Calculated properties

r²SCAN run on Pt3IrSi4 (space group Pm), Ga dopant on a Pt site (Ga(Pt)) (site 2 of 3), 8.33% Ga substitution finished: unit-cell parameter a = 5.516 Å, b = 3.614 Å, lattice parameter c = 5.982 Å, average distance from the dopant site to its 10 nearest neighbors = 2.705 Å, relative change in volume per atom = 0.706 %
GGA-PBEsol run on Hg4CdSeTe4 (space group R3m) finished: unit-cell parameter a = 4.553 Å, lattice parameter c = 55.62 Å, ρ_calc = 7.504 g cm⁻³, average nearest-neighbor distance ⟨d_NN⟩ = 2.766 Å, shortest interatomic distance d_min = 2.657 Å
LDA run on ordered CsCl0.75Br0.25 (space group Pmmm), Se dopant on a Br site (Se(Br)), substituted fraction x = 1/4 finished: unit-cell parameter a = 3.997 Å, b = 5.708 Å, lattice parameter c = 11.41 Å, average distance from the dopant site to its 8 nearest neighbors = 3.531 Å, relative change in volume per atom = 0.046 %
GGA-PBEsol run on TaCr3CN3 (space group P3m1) finished: unit-cell parameter a = 2.763 Å, lattice parameter c = 10.56 Å
GGA-PBEsol run on Hg2K, (110) slab, with a thickness of about 11 Å finished: unit-cell parameter a = 8.827 Å, b = 9.534 Å, average nearest-neighbor distance ⟨d_NN⟩ = 3.158 Å, vertical distance between the top and bottom atoms = 9.941 Å
GGA-PBE run on Pd2SrAs2 (space group P4/nmm) finished: unit-cell parameter a = 4.484 Å, lattice parameter c = 10.16 Å
GGA-PBE run on Mn2P (space group P-62m), As substituting for P (site 2 of 2), 16.7% As (remark: doubtful) finished: unit-cell parameter a = 6.093 Å, lattice parameter c = 3.324 Å
GGA-PBE run on Si4GeC3 (space group P-43m), Ga dopant on a Si site (Ga(Si)), 12.5% Ga substitution finished: unit-cell parameter a = 4.709 Å, relative change in volume per atom = 1.513 %
LDA run on ordered Ga0.25Al0.75N (space group P3m1), O dopant on a N site (O(N)) (site 1 of 4), substituted fraction x = 1/16 finished: unit-cell parameter a = 3.115 Å, lattice parameter c = 10.06 Å, average distance from the dopant site to its 4 nearest neighbors = 1.944 Å, relative change in volume per atom = 1.018 %
GGA-PBEsol run on HfSiO4 (space group F-43m) finished: unit-cell parameter a = 8.246 Å
GGA-PBEsol run on PdSe2 (space group Pa-3) finished: unit-cell parameter a = 6.155 Å, ρ_calc = 7.529 g cm⁻³, average nearest-neighbor distance ⟨d_NN⟩ = 2.491 Å, shortest interatomic distance d_min = 2.450 Å [experimental value: PdSe2 (distorted pyrite-type orthorhombic, Pbca): density 6.77 g/cm³]
GGA-PBEsol run on ordered Mg0.375Zn0.625O (space group P3m1), La dopant on a Mg site (La(Mg)) (site 1 of 3), substituted fraction x = 1/9 finished: unit-cell parameter a = 3.312 Å, lattice parameter c = 20.57 Å, average distance from the dopant site to its 4 nearest neighbors = 2.283 Å, relative change in volume per atom = 2.992 %
GGA-PBE run on Mo3B (space group Cmcm), N substituting for B, 1 in 6 finished: unit-cell parameter a = 3.109 Å, b = 9.227 Å, lattice parameter c = 7.348 Å, average distance from the dopant site to its 8 nearest neighbors = 2.323 Å, relative change in volume per atom = -0.684 %
GGA-PBEsol run on TiHf2C3 (space group Immm), N dopant on a C site (N(C)) (site 1 of 2), 6.67% N substitution finished: unit-cell parameter a = 3.190 Å, b = 4.510 Å, lattice parameter c = 9.553 Å, average distance from the dopant site to its 6 nearest neighbors = 2.258 Å, relative change in volume per atom = -0.381 %
GGA-PBEsol run on MgHg4S5 (space group I-4m2), P substituting for S (site 2 of 3), 20% P finished: unit-cell parameter a = 4.073 Å, lattice parameter c = 29.71 Å, average distance from the dopant site to its 4 nearest neighbors = 2.494 Å, relative change in volume per atom = -0.941 %
r²SCAN run on ordered In0.4Al0.6P0.8As0.2 (space group R3m), Mg dopant on an In site (Mg(In)) (next to 4 P), substituted fraction x = 1/8 finished: unit-cell parameter a = 4.000 Å, lattice parameter c = 49.48 Å, average distance from the dopant site to its 4 nearest neighbors = 2.491 Å, relative change in volume per atom = -0.416 %
PBE+D3(BJ) run on PtHfSSe3 (space group P3m1) finished: unit-cell parameter a = 3.690 Å, lattice parameter c = 11.19 Å
GGA-PBEsol run on Re2C (space group P63/mmc) finished: unit-cell parameter a = 2.839 Å, lattice parameter c = 9.833 Å [experimental value: a = 2.842, c = 9.858 Å (powder XRD)]
GGA-PBE run on ordered Hf0.25Zr0.5Ti0.25O2 (space group Cmm2) finished: unit-cell parameter a = 6.819 Å, b = 6.828 Å, lattice parameter c = 6.376 Å
PBE+D3(BJ) run on ReWS4 (space group Cm) finished: unit-cell parameter a = 12.21 Å, b = 3.133 Å, lattice parameter c = 5.461 Å, ρ_calc = 8.016 g cm⁻³, average nearest-neighbor distance ⟨d_NN⟩ = 2.391 Å, β angle of the conventional unit cell = 98.80 degrees
GGA-PBE run on Si3Sb4 (space group I-43d), Ga dopant on a Si site (Ga(Si)), 8.33% Ga substitution finished: unit-cell parameter a = 9.205 Å, average distance from the dopant site to its 4 nearest neighbors = 2.751 Å, relative change in volume per atom = 2.015 %
LDA run on WNbCN (space group Cm) finished: unit-cell parameter a = 7.566 Å, b = 2.903 Å, lattice parameter c = 5.036 Å, ρ_calc = 12.17 g cm⁻³, average nearest-neighbor distance ⟨d_NN⟩ = 2.161 Å, β angle of the conventional unit cell = 131.7 degrees
GGA-PBEsol run on Al2ZnSe2Te2 (space group C2), Si dopant on an Al site (Si(Al)) (site 1 of 2), 10% Si substitution finished: unit-cell parameter a = 8.134 Å, b = 11.16 Å, lattice parameter c = 5.808 Å, average distance from the dopant site to its 4 nearest neighbors = 2.544 Å, relative change in volume per atom = 0.030 %
GGA-PBEsol run on AlCrB3 (space group Cm), C dopant on a B site (C(B)) (site 2 of 3), substituted fraction x = 1/18 finished: unit-cell parameter a = 7.347 Å, b = 2.918 Å, lattice parameter c = 4.740 Å, average distance from the dopant site to its 3 nearest neighbors = 1.729 Å, relative change in volume per atom = -0.840 %
PBE+D3(BJ) run on ordered In0.75Ga0.25S (space group P3m1), Cd dopant on an In site (Cd(In)) (site 1 of 3), substituted fraction x = 1/12 finished: unit-cell parameter a = 3.822 Å, lattice parameter c = 15.79 Å, average distance from the dopant site to its 4 nearest neighbors = 2.581 Å, relative change in volume per atom = -1.030 %
GGA-PBEsol run on SiGe (space group Pmna), P substituting for Ge, under -3% of biaxial strain in the (001) plane, 6.25% P finished: unit-cell parameter a = 3.813 Å, b = 7.626 Å, lattice parameter c = 5.673 Å, average distance from the dopant site to its 4 nearest neighbors = 2.364 Å, relative change in volume per atom = -0.144 %
r²SCAN run on molybdenum (Mo) (space group Im-3m), Sn on a lattice site (Sn(Mo)), substituted fraction x = 1/32 finished: unit-cell parameter a = 3.163 Å, average distance from the dopant site to its 8 nearest neighbors = 2.814 Å, relative change in volume per atom = 0.813 %
GGA-PBE run on GaNi2As (space group Pmn21) finished: unit-cell parameter a = 3.473 Å, b = 5.450 Å, lattice parameter c = 5.846 Å, ρ_calc = 7.864 g cm⁻³, average nearest-neighbor distance ⟨d_NN⟩ = 2.368 Å, shortest interatomic distance d_min = 2.332 Å
GGA-PBEsol run on TaTiO4 (space group I41md) finished: unit-cell parameter a = 6.682 Å, lattice parameter c = 5.978 Å, ρ_calc = 7.287 g cm⁻³, average nearest-neighbor distance ⟨d_NN⟩ = 1.989 Å, shortest interatomic distance d_min = 1.972 Å
r²SCAN run on Ta3NbO10 (space group Pm) (remark: doubtful) finished: unit-cell parameter a = 5.599 Å
GGA-PBE run on elemental tantalum (Ta) (space group Im-3m) finished: unit-cell parameter a = 3.316 Å [experimental value: a = 3.3 Å (bcc, 298 K)]
GGA-PBE run on R8 germanium, +2.4% biaxial strain in the (0001) plane finished: unit-cell parameter a = 10.26 Å, lattice parameter c = 5.886 Å